Task: estimate the r2SCAN meta-GGA result for O12 Sr4 Ti1 V3 [Im-3m, no. 229].
Answer: calculated E_gap 0.21 eV

Q: What does HSE06 hybrid DFT give for TiO2 [I-42d]?
A: The calculated E_gap is 5.14 eV.
Experiment gives TiO2 (anatase, I41/amd) a band gap of 3.2 eV.

Q: What does HSE06 hybrid DFT give for H4 O4 Os1 Th3 [P4/mmm, no. 123]?
A: The calculated E_gap is 0.00 eV.

Q: What does r2SCAN meta-GGA give for Co2 Ga2 Ge1 [P-3m1, no. 164]?
A: The calculated E_gap is 0.00 eV.

Task: estimate the r2SCAN meta-GGA result for NaFeS2 [I4/mcm].
Answer: calculated E_gap 1.28 eV

Q: What does HSE06 hybrid DFT give for NaCl-type BaS?
A: The calculated E_gap is 3.12 eV.
When BaS (Fm-3m) is measured, the band gap is 3.8 eV (rock salt).

Q: What does HSE06 hybrid DFT give for Cs2 S1 Te2 V2 [Cmmm, no. 65]?
A: The calculated E_gap is 1.85 eV.

Q: What does HSE06 hybrid DFT give for La1 O6 V3 [P2_1/c, no. 14]?
A: The calculated E_gap is 2.70 eV.